DFT results

We ran PBE0@PBE on BaSrZrHfO6 in Pmmm (at 5 GPa) and found that its calculated smallest direct gap is 6.098 eV.
We ran PBE on ordered Ba0.5Sr0.5O in R-3m (under biaxial strain of -4.5% in the (0001) plane) and found that its calculated smallest direct gap is 2.382 eV.
When P-gold(I) bromide (under biaxial strain of +2.4% in the (001) plane) is calculated with HSE06, the calculated smallest direct gap is 2.348 eV.
We ran HSE06@PBE on ordered Ge1.5Si1.5N4 in P-6 (+1.6% biaxial (0001) strain at constant perpendicular cell length) and found that its calculated smallest direct gap is 4.339 eV.
When Cs4InNbBr12 in R-3m is calculated with SCAN, the calculated smallest direct gap is 0.754 eV.
We ran HSE06+D3(BJ) on zinc selenide in P4/nmm (under biaxial strain of -1.5% in the (001) plane) and found that its calculated smallest direct gap is 2.624 eV. When unstrained ZnSe (cubic, F-43m) is measured, the band gap is 2.6 eV.
We ran r2SCAN+rVV10 on In3GaSe3S in P3m1 (under biaxial strain of -1.5% in the (0001) plane) and found that its calculated smallest direct gap is 1.220 eV.
We ran r2SCAN+D3(BJ) on WMoSe4 in P-6m2 (+1% biaxial strain in the (0001) plane) and found that its calculated smallest direct gap is 1.248 eV. As measured, unstrained WMoSe4 (alloy, P63/mmc) has a smallest direct gap of 1.56 eV (optical absorption at room temperature).
We ran rSCAN on Ga3Al2N5 in Imm2 and found that its calculated smallest direct gap is 3.097 eV. Experiment gives Al0.4Ga0.6N (alloy, wurtzite, P63mc) a band gap of 4.22 eV (film, 295 K, optical transmission).
We ran PBEsol on 2H-LiNbS2 (uniaxially strained by -1.2% along [11-20]) and found that its calculated smallest direct gap is 1.602 eV.
When ordered Si0.5Sn0.5 in P6_3mc is calculated with LDA (remark: doubtful: the gap is so narrow that the bands may be crossed or inverted), the calculated smallest direct gap is 0.143 eV.
We ran HSE03 on ordered Hf0.5Ti0.5O2 in I4_1/amd (cell parameters taken from HfSiO4) and found that its calculated smallest direct gap is 5.499 eV.
We ran HSE06@PBE on InGa2AlSb4 in Pmm2 and found that its calculated smallest direct gap is 0.830 eV.
We ran HSE06@PBE on alpha-sodium hydroxide in Cmcm (+4.5% biaxial (001) strain at constant perpendicular cell length) and found that its calculated smallest direct gap is 4.493 eV.
When SnPt2S6 in P-3m1 (+2% biaxial (0001) strain at constant perpendicular cell length) is calculated with PBE+D3(BJ), the calculated smallest direct gap is 1.058 eV.
We ran TASK on silver cobalt oxide in R-3m and found that its calculated smallest direct gap is 0.519 eV.